* monoclinic C1 Si4 (space group Cm, monoclinic), +1% biaxial strain parallel to (0001): PET-OMAD-S (machine-learned potential) cell volume per atom 15.9 Å3/atom
* cubic Al3 Fe1 (space group Pm3̄m, cubic): r2SCAN (remark: doubtful) cell volume per atom 13.3 Å3/atom
* Cu2ZnPbS4 (space group I-4): PET-OMat-S (machine-learned potential) cell volume per atom 21.2 Å3/atom
* SbP4TaO10 (space group Pc): PBE cell volume per atom 15.4 Å3/atom
* Sn2PbSi (space group P-4m2): PBEsol cell volume per atom 31.8 Å3/atom
* PtAu (space group Imma): PET-OMAD-S (machine-learned potential) cell volume per atom 15.9 Å3/atom
* NbCrC (space group P3m1): PBEsol cell volume per atom 11.7 Å3/atom
* trigonal Cd1 Mg1 Se2 (space group P3m1, trigonal): MACE-MPA-0 (machine-learned potential) cell volume per atom 28.7 Å3/atom
* hexagonal Co6 Mo1 Nb1 (space group P6̄m2, hexagonal), -0.75% [0001] uniaxial strain: PET-OMat-S (machine-learned potential) cell volume per atom 11.7 Å3/atom
* Mg5S4Se (space group R3m): PBEsol cell volume per atom 23.2 Å3/atom
* tetragonal K1 O3 Ti1 (space group P4mm, tetragonal): MACE-MPA-0 (machine-learned potential) cell volume per atom 15.6 Å3/atom
* monoclinic Al1 In3 P4 (space group Cm, monoclinic), -2.4% [001] uniaxial strain: vdW-DF-cx cell volume per atom 24.5 Å3/atom
* orthorhombic Fe3 Ni5 (space group Pmm2, orthorhombic): EAM (force field) cell volume per atom 11.2 Å3/atom
* monoclinic Nb1 Se6 Sn2 (space group C2/m, monoclinic): LDA cell volume per atom 23.6 Å3/atom
* monoclinic Co1 Fe1 Ni1 (space group P2/m, monoclinic), +1.6% [001] uniaxial strain: MACE-MPA-0 (machine-learned potential) cell volume per atom 11.5 Å3/atom
* tetragonal Al2 Ir1 Ta1 (space group I4̄m2, tetragonal): MACE-MPA-0 (machine-learned potential) cell volume per atom 15.3 Å3/atom
* PbZnS2 (space group P3m1): LDA cell volume per atom 21.9 Å3/atom
* zinc-blende GaN (space group F-43m), +1.6% uniaxial strain along [001]: GFN1-xTB (tight binding) cell volume per atom 13.0 Å3/atom; vs measured: unstrained GaN (P63mc): volume 11.52 Å³/atom (diffraction)
* cubic zinc(II) selenide: PBE cell volume per atom 23.6 Å3/atom; vs measured: volume 22.55 Å³/atom (diffraction)
* rhombohedral Al1 Ga3 O6 (space group R3, rhombohedral): r2SCAN cell volume per atom 9.3 Å3/atom
* rhombohedral Co3 Ge1 Si3 W1 (space group R3, rhombohedral): PBEsol cell volume per atom 12.1 Å3/atom
* GeSi3 (space group Imm2), +1% biaxial strain in the (010) plane: PBEsol cell volume per atom 21.1 Å3/atom
* rhombohedral As1 Br1 N1 Na1 (space group R3m, rhombohedral): PET-MAD-S 1.6 (machine-learned potential) cell volume per atom 17.4 Å3/atom
* orthorhombic Co1 P2 Pt1 W2 (space group Pmn2₁, orthorhombic), -0.5% biaxial strain parallel to (001): PBE cell volume per atom 13.5 Å3/atom
* MgZnO2 (space group Pmn21): rigid-ion Morse (force field) cell volume per atom 11.8 Å3/atom
* rhombohedral Bi1 Li1 O6 Pb2 (space group R3, rhombohedral), -1% biaxial strain parallel to (0001): PET-MAD-S 1.6 (machine-learned potential) cell volume per atom 13.8 Å3/atom
* Cs2TiF6 (space group P-3m1): r2SCAN cell volume per atom 18.4 Å3/atom; vs measured: volume 18.59 Å³/atom (295 K, diffraction)
* tetragonal Al1 Ga1 Ni2 (space group P4/mmm, tetragonal), +1% biaxial strain parallel to (110): LDA cell volume per atom 11.5 Å3/atom
* tetragonal Ba2 In1 Nb1 O6 (space group P4/mmm, tetragonal), pressurized to 4.5 GPa: MACE-MPA-0 (machine-learned potential) cell volume per atom 14.6 Å3/atom
* orthorhombic Mo1 Nb2 W1 (space group Pmm2, orthorhombic), pressurized to 8 GPa: PBE cell volume per atom 16.3 Å3/atom
* tetragonal La1 Na1 O6 Sn2 (space group P4/mmm, tetragonal), pressurized to 12 GPa: revPBE+U cell volume per atom 12.9 Å3/atom
* hexagonal B1 Mn6 Mo4 Zr3 (space group P6₃/mmc, hexagonal): PBE cell volume per atom 15.6 Å3/atom